Computed values

When Sc5AlN6 (P2/m) is calculated with SevenNet-l3i5+D3(BJ) (machine-learned potential), the volume is 11 Å³ per atom.

When silicon-II is calculated with r2SCAN, the volume is 15 Å³ per atom. In the lab, Si (Fd-3m) shows a volume of 20.02 Å³/atom (298 K, diffraction).

When Cu₂GeSe₃ (copper germanium selenide) (Cc) is calculated with PET-OMat-S (machine-learned potential), the volume is 22 Å³ per atom. In the lab, it shows a volume of 21.48 Å³/atom (293 K, diffraction).

When rock-salt VN (Fm-3m) is calculated with GFN1-xTB (tight binding), the volume is 8 Å³ per atom. When it is measured, the volume is 8.77 Å³/atom (diffraction).

When Ti₃SrBa₂O₉ (P4mm) ((001) biaxial strain, ε = +0.8%) is calculated with rigid-ion Morse (force field) (remark: doubtful), the volume is 13 Å³ per atom.

We ran LAK on NaCl-type scandium antimonide and found that its volume is 26 Å³ per atom. When it is measured, the volume is 25.05 Å³/atom (diffraction).

When InAuRbCsCl₆ (F4̄3m) is calculated with PBE+D3(BJ), the volume is 29 Å³ per atom.

We ran MACE-MPA-0 (machine-learned potential) on Sn₇Ir₅ (I4mm) (uniaxial strain ∥ [001]: +1.5%) and found that its volume is 20 Å³ per atom.

When MoNb₃S₈ (Pmm2) (uniaxial strain ∥ [001]: +2%) is calculated with GFN1-xTB (tight binding) (remark: doubtful: it relaxed to a cell whose proportions differ from the given one's by over 8%), the volume is 17 Å³ per atom.

We ran PET-OMat-S+D3(BJ) (machine-learned potential) on Cs2PbGeBr6 (Fm-3m) and found that its volume is 38 Å³ per atom.

When In3Ga2BN6 (P3m1) (at 7.5 GPa) is calculated with PBE, the volume is 12 Å³ per atom.

When cubic MoBaO₃ ((110) biaxial strain, ε = -2%) is calculated with PBEsol, the volume is 13 Å³ per atom.

When antiperovskite InSc₃N ((001) biaxial strain, ε = +1%) is calculated with PET-OMat-S (machine-learned potential), the volume is 18 Å³ per atom. Experiment gives unstrained InSc3N (Pm-3m) a volume of 17.60 Å³/atom (diffraction).

We ran PET-OMat-S+D3(BJ) (machine-learned potential) on ordered ZnTe₀.₇₅S₀.₂₅ (Cm) and found that its volume is 26 Å³ per atom.

When ZrTi3N4 (Pm-3m) is calculated with PBEsol, the volume is 10 Å³ per atom.

When IrMoO5 (Amm2) is calculated with PBE, the volume is 13 Å³ per atom.

When ZrGeO₄ (zirconium germanate) (I4̄m2) ((110) biaxial strain, ε = +1.5%) is calculated with PBE, the volume is 13 Å³ per atom. Experimentally, unstrained ZrGeO4 (I41/a) has a volume of 10.41 Å³/atom (diffraction).

We ran PBEsol on W₃NbO₈ (Cm) and found that its volume is 12 Å³ per atom.

When Pd₃Co₇ (P3m1) (uniaxial strain ∥ [11̄00]: -1%) is calculated with PBE, the volume is 12 Å³ per atom.

When AgCd (Pm-3m) is calculated with PET-OMat-S (machine-learned potential), the volume is 20 Å³ per atom. When it is measured, the volume is 18.46 Å³/atom (diffraction).

When ordered YIn₀.₅Ga₀.₅O₃ (R3) (at p = 4 GPa) is calculated with r2SCAN, the volume is 13 Å³ per atom.

When PtNi2GeSi2 (Pmm2) (at 4 GPa) is calculated with r2SCAN, the volume is 13 Å³ per atom.

When NdSmLi₂ (Fm3̄m) is calculated with PBEsol, the volume is 28 Å³ per atom.

We ran PBEsol on double perovskite ReSr₂LiO₆ (Fm3̄m) (uniaxial strain ∥ [111]: +2%) and found that its volume is 12 Å³ per atom.